C4H14ClErO9 (C2/c): calculated and measured properties

Volume
- calculated, r2SCAN+rVV10: 9.21 Å³/atom
- measured: 9.67 Å³/atom (293 K, diffraction)